Simulation summary

When NbNi<sub>3</sub> (R-3m) is calculated with GGA-PBEsol, the bulk modulus is 233 GPa.
We ran HISS on Ge substituting for Cu in Pt7Cu (Fm-3m) (1 in 4) and found that its density of states within about 0.4 eV of the Fermi level is 0.743 states/eV per atom.
We ran BEEF-vdW on the (110) Ir<sub>2</sub>CuZn surface (P4mm) (3.8 Å thin film) and found that its calculated band gap is 0.00 eV.
We ran HSE on a neutral Ta-on-Hf antisite in a sheet of HfZrTaSe6 (36-atom cell, from the pure elements) (remark: doubtful: it includes the strain energy of another functional's geometry) and found that its defect formation energy is 1.81 eV.
When neutral interstitial F in NaCaYF<sub>6</sub> (P3) (27-atom supercell) is calculated with PBEsol+SOC, the net spin moment of the cell is 1 μB, the largest spin moment on one atom is 0.550 μB and the largest orbital moment on one atom, in size is 0.010 μB.
When CdBiAsO5 (P-1) is calculated with MACE-MPA-0 (machine-learned potential), the volume is 15.4 Å³ per atom.
When IrSn (P-3m1) is calculated with rMS-RPBEl, the density of states within about 0.4 eV of the Fermi level is 0.428 states/eV per atom.
When a substitutional Gd impurity at the La site in LaNi<sub>4</sub>Ge<sub>2</sub> (I4/mcm) (on 1 of 4 sublattice sites) is calculated with GGA-PBEsol, the density of states within about 0.4 eV of the Fermi level is 0.684 states/eV per atom, the spin polarisation near the Fermi level is -0.94 %, the net spin moment of the cell is 7.162 μB and the largest spin moment on one atom is 6.934 μB.
When a substitutional Hf impurity at the Ti site (5-fold site) in Ti<sub>3</sub>SiO<sub>8</sub> (Cm) (on 1 of 9 sublattice sites) is calculated with r²SCAN+D3(BJ)-ATM (remark: doubtful: it includes the strain energy of another functional's geometry), the substitution energy is -0.42 eV.
When Be<sub>2</sub>BO<sub>3</sub>F (R-3c) is calculated with HSE, the lattice constant a is 4.431 Å and the lattice constant c is 25.03 Å. Experiment gives Be2BO3F (R-3c) a = 4.443, c = 24.956 Å (153 K, diffraction).
We ran GGA-PBEsol on a neutral Mn vacancy in NbMnCoGa (F-43m) (32-atom cell) and found that its mean outward shift of the defect site's first shell of neighbours is -0.046 Å and its largest shift of a host atom is 0.084 Å.
When a neutral N vacancy (site 2 of 5) in Hf3ZrTiN5 (R3m) (40-atom cell) is calculated with OFR2, the density of states within about 0.4 eV of the Fermi level is 0.347 states/eV per atom.
When the (110) rock salt lead telluride surface (13.7 Å thin film) is calculated with r²SCAN, the calculated smallest direct gap is 1.142 eV. Measurements on bulk PbTe (rocksalt, Fm-3m) find a smallest direct gap of 0.32 eV (300 K).
When a two-dimensional crystal of Ge<sub>3</sub>As<sub>2</sub>P (C2/m) (number of layers: 2) is calculated with HSE12s, the calculated smallest direct gap is 1.720 eV and the hole mass (harmonic mean over directions) is 0.902 m_e.
We ran HSE on a substitutional Sb impurity at the Ta site in AlB2-type tantalum diboride (6.25% Sb substitution) and found that its density of states within about 0.4 eV of the Fermi level is 0.276 states/eV per atom.
We ran r²SCAN on Sc<sub>2</sub>TiNbGe<sub>2</sub> (P-4m2) and found that its lattice constant a is 3.910 Å, its lattice constant c is 7.349 Å, its density is 5.556 g/cm³, its mean distance to the nearest neighbour is 2.783 Å and its shortest distance between two atoms is 2.760 Å.
When a substitutional C impurity at the P site (site 1 of 2) in La<sub>4</sub>SbP<sub>2</sub>Se (P2/m) (on 1 of 8 sublattice sites) is calculated with GGA-PBEsol, the density of states within about 0.4 eV of the Fermi level is 0.287 states/eV per atom.
When a substitutional Si impurity at the W site in WO<sub>3</sub> (tungsten trioxide) (P4/nmm) (on 1 of 8 sublattice sites) is calculated with HSE, the calculated widest gap near the Fermi level is 1.383 eV, the calculated gap between filled and empty levels is 0.544 eV, the net spin moment of the cell is 1.998 μB and the largest spin moment on one atom is 1.190 μB. As measured, undoped WO3 (phase not stated) has a band gap of 2.8 eV (indirect, approximate).
We ran HISS on the (010) Co<sub>3</sub>PdNi<sub>6</sub> surface (P2<sub>1</sub>/m) (7.0 Å thin film) and found that its calculated band gap is 0.00 eV.
When the (100) BaPtIn<sub>3</sub> surface (P4/nmm) (9.6 Å thin film) is calculated with r²SCAN, the mean distance to the nearest neighbour is 2.919 Å, the distance between the film's outermost nuclei is 7.865 Å and the shortest distance between two atoms is 2.661 Å.
We ran Hartree-Fock on a neutral Zr-on-Hf antisite defect (next to 3 N and 3 O) in HfZr<sub>2</sub>N<sub>2</sub>O<sub>3</sub> (Cm) (32-atom supercell) and found that its calculated widest gap near the Fermi level is 11.70 eV and its calculated gap between filled and empty levels is 11.70 eV.
When a substitutional Se impurity at the Br site in Y<sub>2</sub>O<sub>2</sub>BrI (P4mm) (on 1 of 4 sublattice sites) is calculated with rVV10 (remark: doubtful: differences from other cells or methods may come from unequal k-meshes, smearings or other settings), the largest spin moment on one atom is 0.653 μB.
When the (100) Co<sub>2</sub>Ni<sub>3</sub>Al<sub>2</sub> surface (C2/m) (7.5 Å thin film) is calculated with HISS, the density of states within about 0.2 eV of the Fermi level is 0.270 states/eV per atom and the spin polarisation near the Fermi level is -0.51 %.
We ran PBEsol+DMFT on PtV<sub>2</sub>Te<sub>6</sub> (C2/m) and found that its calculated band gap is 0.00 eV.
When a substitutional Sn impurity at the Si site (site 5 of 8) in GeSi<sub>8</sub>C (Cm) (3.12% Sn substitution) is calculated with r²SCAN, the calculated gap between filled and empty levels is 0.000 eV.
We ran PET-OMAD-S (machine-learned potential) on a neutral Pt vacancy (4-fold site) in Ba<sub>2</sub>IrPt<sub>3</sub>Ge<sub>4</sub> (P-4m2) (pure-element reservoirs, 30-atom supercell) and found that its defect formation energy is 1.42 eV.
We ran r²SCAN on a substitutional Mn impurity at the Fe site in FeCo<sub>3</sub>PtNi<sub>3</sub> (R-3m) (on 1 of 4 sublattice sites) and found that its substitution energy is -0.22 eV.
When Be<sub>3</sub>CdS<sub>4</sub> (P-43m) is calculated with PBEsol+D3(BJ), the calculated band gap is 3.31 eV.
We ran MS2 on a two-dimensional crystal of 1T-hafnium disulfide (P-3m1) (number of layers: 3) and found that its ionization potential is 6.65 eV.
When BaSr<sub>2</sub>In (P4mm) is calculated with GGA-PBEsol, the density of states within about 0.4 eV of the Fermi level is 1.051 states/eV per atom.
When MgRh<sub>2</sub>Ni (I-4m2) is calculated with HSE, the density of states within about 0.2 eV of the Fermi level is 0.504 states/eV per atom and the mean Fermi velocity is 3.295 10⁵ m/s.
We ran HSE on the (010) Nb<sub>3</sub>WMo<sub>2</sub> surface (Cm) (4.8 Å thin film) and found that its calculated band gap is 0.00 eV.